Calculated properties

Within PET-OMAD-S (machine-learned potential), tetragonal VRu2Zn (space group P4/mmm, tetragonal) (remark: without LO-TO splitting) is found to have an ω_max(Γ) of 280 1/cm.

Within r²SCAN+D3(BJ), monoclinic Nb2O5 (space group C2/m, monoclinic) (remark: without LO-TO splitting) is found to have an ω_max(Γ) of 975 1/cm. In experiments on it, the highest zone-centre phonon is 995 cm⁻¹ (N, 298 K).

Within MEAM (force field), trigonal Co5Pd (space group P-3m1, trigonal) (at a pressure of 5 GPa) (remark: without LO-TO splitting) is found to have an ω_max(Γ) of 327 1/cm.

Mg2NiN2 (space group C2/m) (+3% biaxial strain in the (001) plane, other dimensions held) was studied in r2SCAN (remark: without LO-TO splitting), where its ω_max(Γ) equals 725 1/cm.

Within PET-OMAD-S+D3(BJ) (machine-learned potential), chalcopyrite AgGaSe2 (remark: without LO-TO splitting) is found to have an ω_max(Γ) of 248 1/cm. In experiments on it, the highest zone-centre phonon is 252.1 cm⁻¹ (polarised infrared spectroscopy).

Within PET-OMAD-S (machine-learned potential), orthorhombic MgPt5 (space group Cmmm, orthorhombic) (+1.5% axial strain in the [100] direction) (remark: without LO-TO splitting) is found to have an ω_max(Γ) of 292 1/cm.

Within CAM-B3LYP, orthorhombic ordered BaSe0.25Te0.75 (space group Cmmm, orthorhombic) (remark: without LO-TO splitting) is found to have an ω_max(Γ) of 122 1/cm.

Within r2SCAN, orthorhombic Si2N2O (space group Cmc2_1, orthorhombic) (under +1.12% shear between [001] and [100]) (remark: without LO-TO splitting) is found to have an ω_max(Γ) of 1081 1/cm.